Simulation summary

Nb3CrRu4 (#229) by AM05 -> net magnetic moment μ 0.47 μB per atom
RbVCl3 (P63/mmc), on the lattice of CsVCl3 by mBEEF -> net magnetic moment μ 0.60 μB per atom
Mn2PtGe (#123), -1.2% uniaxial strain along [100] by optB86b-vdW+SOC -> net magnetic moment μ 1.52 μB per atom
CdI2-type vanadium(IV) telluride, -4.5% biaxial strain in the (0001) plane, other dimensions held by r2SCAN+rVV10 -> net magnetic moment μ 0.42 μB per atom
Nb5Fe (#123), +0.8% biaxial strain in the (001) plane by LDA -> net magnetic moment μ 0.05 μB per atom
Fe3GaSb2 (#191) by BEEF-vdW -> net magnetic moment μ 0.00 μB per atom
FeCo (Amm2) by HISS (remark: doubtful: it relaxed to a cell whose proportions differ from the given one's by over 8%) -> net magnetic moment μ 2.51 μB per atom [lab value: FeCo (Pm-3m): net moment = 2.42 μB/atom (at room temperature, by vibrating sample magnetometry, on an annealed powder)]
Fe9Ge (#12) by LDA -> net magnetic moment μ 2.04 μB per atom
Mn6SSe2Te3 (Pm) by HISS (remark: not the ground state) -> net magnetic moment μ 2.50 μB per atom
Fe6GaGe (#123) by GGA-PBEsol -> net magnetic moment μ 1.66 μB per atom
TiFe3CoAu (#160) by GGA-PBEsol (remark: doubtful) -> net magnetic moment μ 1.05 μB per atom
WV3S6Te2 (#156) by HSE -> net magnetic moment μ 0.25 μB per atom
MnHfF6 (#148), on the lattice of MnTiF6 by r2SCAN+rVV10 -> net magnetic moment μ 0.62 μB per atom
VIrO4 (Cmmm) by TPSS -> net magnetic moment μ 0.12 μB per atom
Ta2CrMn2Re (#12) by r2SCAN+rVV10 (remark: doubtful) -> net magnetic moment μ 0.68 μB per atom
CsRb2MnO4 (I-4), on the lattice of CsRb2ReO4 by GGA-PBEsol -> net magnetic moment μ 0.25 μB per atom
B2 TiCo (Pm-3m) by MVS -> net magnetic moment μ 0.46 μB per atom
Sc2Co3Pt (#166) by WC -> net magnetic moment μ 0.50 μB per atom
FeC2 (Cmmm), on the lattice of FeB2 by LDA -> net magnetic moment μ 0.10 μB per atom
WV2S2Se4 (Cm), on the lattice of WMo2S2Se4 by HSE06+D3(BJ) -> net magnetic moment μ 0.22 μB per atom
defect chalcopyrite manganese gallium sulfide, -3% biaxial strain in the (001) plane by r²SCAN -> net magnetic moment μ 0.71 μB per atom
LiFeF6 (#149), on the lattice of LiRuF6 by r²SCAN -> net magnetic moment μ 0.38 μB per atom
Ba2OsBiO6 (#148), -0.75% uniaxial strain along [1-100] by SOGGA (remark: not the ground state) -> net magnetic moment μ 0.30 μB per atom
CaNi4S6O2 (#166) by GGA-PBEsol -> net magnetic moment μ 0.06 μB per atom
Mg3Mn3Se4Te2 (P3m1), on the lattice of Mg3Zn3Se4Te2 by mTASK -> net magnetic moment μ 1.25 μB per atom
MnFe (#65) by GGA-PBEsol (remark: doubtful) -> net magnetic moment μ 0.00 μB per atom
Sr2Mn4PbGe3 (#38) by GGA-PBEsol -> net magnetic moment μ 0.82 μB per atom
MnFe2Co3 (#123), +2.4% biaxial strain in the (110) plane by LDA -> net magnetic moment μ 2.33 μB per atom
1T-vanadium(IV) sulfide (#164), +1.12% shear strain between [11-20] and [0001] by HSE06+D3(BJ) -> net magnetic moment μ 0.33 μB per atom
FePtNi (#107), +0.8% biaxial strain in the (110) plane by r²SCAN -> net magnetic moment μ 1.40 μB per atom
L12 CoPt3, -1.5% biaxial strain in the (001) plane by LDA -> net magnetic moment μ 0.71 μB per atom [lab value: unstrained Co0.25Pt0.75 (Pm-3m): saturation moment per atom = 0.61 μB]
NiCo4 (I4/m) by HSE03 -> net magnetic moment μ 1.71 μB per atom